{"compound": "(11-20)-oriented InScZnO4 surface", "space_group": "R3m, #160", "system": "3.4-Å-thick slab", "method": "PBEsol", "surface energy [J m⁻²]": 0.92}
{"compound": "MgCdZnTe3", "space_group": "P3m1", "method": "PBE0@PBE", "theoretical band gap E_g [eV]": 2.41}
{"compound": "(001)-oriented PdNi surface", "space_group": "Pmmn, #59", "system": "21.6-Å-thick slab", "method": "vdW-DF-cx", "remark": "doubtful: it includes the strain energy of another functional's geometry", "surface energy [J m⁻²]": 2.22}
{"compound": "AlYO3", "space_group": "P3m1, #156", "lab value": "AlYO3 (P63/mmc): volume = 12.34 Å³/atom (diffraction)", "method": "MACE-MPA-0+D3(BJ) (machine-learned potential)", "remark": "doubtful: it relaxed to a cell whose proportions differ from the given one's by over 8%", "V/N [Å^3/atom]": 12.6}